| compound | symmetry | system | theory | remark | result | experiment |
|---|---|---|---|---|---|---|
| Mg5ZnS6 | C2/m | -2% [100] uniaxial strain | WC | doubtful | hole effective mass mh* harmonically averaged over directions 0.500 m₀ | - |
| Ba2NiB6O12 | R-3 | - | DFT (PBEsol) | - | highest spin magnetic moment among all atomic sites 1.601 μB | - |
| Ga4Te2SeS | P3m1 | P3m1 configuration, 12% heteroatomic pairs | PBE+D3(BJ) | - | formation energy per atom -0.4 eV per atom | - |
| La2ScAlO6 | I4/m | +1% (001) biaxial strain | MACE-MPA-0 (machine-learned potential) | - | average volume per atom 12 Å^3/atom | - |
| ZrS2 | - | sheet, -1.5% biaxial strain in its plane | DFT (PBEsol) | - | lowest Γ-point phonon frequency excluding acoustic modes (imaginary reported as negative) 159.0 cm^-1 | - |
| Cd2HgSeTe2 | P3m1 | - | revPBE+D3(BJ) | - | elastic modulus C33 65.92 GPa; elastic modulus C44 5.47 GPa; VRH Poisson's ratio 0.408; speed of sound (longitudinal, polycrystalline) 2.980 km/s; vt (polycrystal) 1.177 km/s; elastic-constant Debye temperature TD 125.1 K | - |
| AgAsS | Pnma | - | WC | - | formation energy per atom -0.1 eV per atom | - |
| Zr2CN | C2/m | - | DFT (PBE) | - | mass density 6.858 g/cm³; mean nearest-neighbour distance 2.324 angstrom | - |
| WRuIrCo | Pmmm | -1.5% [100] uniaxial strain | optB88-vdW | without LO-TO splitting | highest-frequency Γ mode without LO–TO splitting 231 cm^-1 | - |
| CsCl-type CsBr | - | +1.2% (110) biaxial strain | DFT (PBEsol) | - | average volume per atom 39 Å^3/atom | - |
| Li2MnSiO4 | Fmm2 | +1% (100) biaxial strain | DFT (PBEsol) | - | total magnetic moment per atom 0.0 Bohr magnetons per atom | - |
| ordered ZrBr2.5Cl1.5 | P1 | +2.4% (010) biaxial strain | GLLB-SC | doubtful | hole effective mass mh* harmonically averaged over directions 1.985 m₀ | - |
| Cr3Co3Ir2 | P-6m2 | - | SevenNet-l3i5 (machine-learned potential) | - | elastic modulus C11 274.0 GPa; elastic modulus C12 296.2 GPa; elastic modulus C13 226.2 GPa; elastic modulus C33 545.8 GPa; elastic modulus C44 60.37 GPa | - |
| Ge2SbInTe5 | P3m1 | - | r²SCAN+rVV10 | - | average volume per atom 29 Å^3/atom | - |
| AgNiP2O7 | Cc | - | DFT (r2SCAN) | - | total magnetic moment per atom 0.2 Bohr magnetons per atom | - |
| rock-salt MgS | Fm-3m | +1% (001) biaxial strain | DFT (PBEsol) | without LO-TO splitting | highest-frequency Γ mode without LO–TO splitting 259 cm^-1 | unstrained MgS (Fm-3m): highest zone-centre phonon = 240 cm⁻¹ (infrared spectroscopy) |
| MgSnO2 | P4/nmm | - | DFT (LDA) | - | formation energy per atom -1.9 eV per atom | - |
| PdZnAl4 | I422 | +2.4% (100) biaxial strain | DFT (PBE) | - | average volume per atom 17 Å^3/atom | - |
| Sn2GeS3 | P-3m1 | - | DFT (PBEsol) | - | bulk modulus B 65 GPa | - |
| PbSnO3 | P4mm | - | rev-vdW-DF2 | without LO-TO splitting | highest-frequency Γ mode without LO–TO splitting 635 cm^-1 | - |
| ordered Ge1.5Si1.5N4 | R3 | -0.8% (10-10) biaxial strain | DFT (PBEsol) | - | average volume per atom 10 Å^3/atom | - |
| La2GeSiO7 | Cm | - | DFT (r2SCAN) | - | average volume per atom 15 Å^3/atom | - |
| RuNiSi4 | R-3m | - | DFT (LDA) | - | electronic DOS in a window of about ±0.2 eV centered on the Fermi energy 0.345 states/eV per atom | - |
| PtIn2 | Fm-3m | - | DFT (PBEsol) | - | formation energy per atom -0.5 eV per atom | - |
| α-GaAsO4 | P3121 | +2% biaxial strain in the (0001) plane | DFT (PBE) | - | average volume per atom 15 Å^3/atom | unstrained GaAsO4 (P3121): volume = 13.63 Å³/atom (293 K, diffraction) |
| HfSSe | P3m1 | +1.5% (0001) biaxial strain | DFT (LDA) | - | lowest Γ-point phonon frequency excluding acoustic modes (imaginary reported as negative) 110.0 cm^-1 | - |
| Te3SeO12 | P4/m | - | DFT (PBEsol) | - | average volume per atom 12 Å^3/atom | - |
| anti-CdI2-type Ag2O | - | +1.5% (0001) biaxial strain | PET-MAD-S 1.6 (machine-learned potential) | - | average volume per atom 14 Å^3/atom | unstrained Ag2O (Pn-3m): volume = 17.50 Å³/atom (diffraction) |
| BaPbSn2O6 | P4/mmm | -3% [110] uniaxial strain | HSE06@PBE | - | theoretical min. direct gap 3.097 eV | - |
| 3C-BaRuO3 | - | +2.25% shear, axes [110] and [001] | DFT (PBE) | - | electronic DOS in a window of about ±0.2 eV centered on the Fermi energy 0.443 states/eV per atom; electron spin polarization in an energy window around EF -5.69 %; highest spin magnetic moment among all atomic sites 1.462 μB | - |
| TiGeSe4 | P2/m | in the TiSnSe4 lattice | DFT (PBE) | - | D(EF) 0.428 states/eV per atom | - |
| La2BiAl3O9 | Cmmm | - | DFT (PBE) | without LO-TO splitting | highest-frequency Γ mode without LO–TO splitting 715 cm^-1 | - |